Calculated properties

1. LaGdV2O6 in P4/mmm: HSE (remark: not the ground state; doubtful) magnetization M 1.10 Bohr magnetons per atom
2. calcite-type vanadium(III) borate, (0001) biaxial strain, ε = -2.4%: GGA-PBE magnetization M 0.40 Bohr magnetons per atom [measured: unstrained VBO3 (R-3c): saturation moment per atom 0.362 μB (single crystal, static magnetisation)]
3. K2CrO3 in Cmce: PBE+U magnetization M 0.00 Bohr magnetons per atom
4. TiWAl2Co2 in P-4m2, #115: GGA-PBE magnetization M 0.11 Bohr magnetons per atom
5. Ti3ReS8 in P-6m2, on the lattice of Mo3ReS8: optB86b-vdW magnetization M 0.00 Bohr magnetons per atom
6. Nb2WVO8 in C2/m, -0.8% biaxial strain in the (100) plane: GGA-PBE (remark: not the ground state) magnetization M 0.17 Bohr magnetons per atom
7. V2SSe3 in P3m1: PBE+D3(BJ) magnetization M 0.28 Bohr magnetons per atom
8. AgCuCoO2 in Pnma, #62: r²SCAN magnetization M 0.53 Bohr magnetons per atom
9. Y2MnFeO6 in P-6m2, at 16 GPa: GGA-PBEsol (remark: not the ground state) magnetization M 0.72 Bohr magnetons per atom
10. GdPd4B4 in P42/nmc, #137: PBE+U magnetization M 0.80 Bohr magnetons per atom
11. VSnS4 in Imma, #74: r²SCAN magnetization M 0.19 Bohr magnetons per atom
12. AlB2-type holmium diboride, (0001)-plane biaxial strain: +2%, cell clamped out of plane: PBE+U magnetization M 1.35 Bohr magnetons per atom [measured: unstrained HoB2 (P6/mmm): saturation moment per atom 3.003 μB (single crystal, 2 K, SQUID magnetization at 5 T along the easy axis)]
13. CoAg in Cmmm, #65: GGA-PBEsol magnetization M 0.83 Bohr magnetons per atom
14. Ge2V2Te5 in P-3m1, #164: HSE03 magnetization M 0.45 Bohr magnetons per atom
15. VFe in Pm-3m: GGA-PBEsol magnetization M 0.37 Bohr magnetons per atom [measured: saturation moment per atom 0.49 μB (CuZn type, 0 K, ordered state)]
16. dipotassium hexabromoosmate in Fm-3m, #225, +2% axial strain along [001] at fixed cross-section: GGA-PBEsol magnetization M 0.22 Bohr magnetons per atom